Calculated properties

[Stillinger-Weber (force field)] Cd2ZnS3 (100) surface in #119, film thickness 8.1 Å: surface energy per unit area = 0.99 J m⁻²
[LDA] tetragonal YC2 in I4/mmm, (100) surface, 5.4 Å film (remark: doubtful: it includes the strain energy of another functional's geometry): surface energy per unit area = 1.57 J m⁻²
[r2SCAN] LaRu2Al2B in #123, carbon-on-boron substitution (C_B), 12.5% C substitution: lattice parameter a = 4.204 angstrom, lattice constant c = 5.679 angstrom, average distance from the impurity site to the 4 nearest atoms = 2.046 angstrom, relative change in mean atomic volume = -0.400 %
[HSE06] CdI2-type HfSe2: calculated bandgap energy = 0.93 eV [experiment: band gap 1.13 eV (1T octahedral layered)]
[PBEsol] In3GaSbN3 in #6: volume = 17.5 Å^3/atom
[rVV10] MoPtS3Se in #6: magnetic moment per atom = 0.01 Bohr magnetons per atom
[LAK] HfZr in P-6m2, Nb substituting for Zr, under -3% of biaxial strain in the (0001) plane, 1 in 18 (remark: doubtful: it includes the strain energy of another functional's geometry): energy of substitution = 0.18 eV
[PBE] ordered Cd0.4Hg0.2Zn0.4Se in #8: mass per unit volume = 5.777 g/cm3, mean NN distance = 2.567 angstrom, lattice parameter a = 14.09 angstrom, unit cell dimension b = 4.244 angstrom, lattice constant c = 10.46 angstrom, angle between the a and c axes of the conventional cell = 119.1 degrees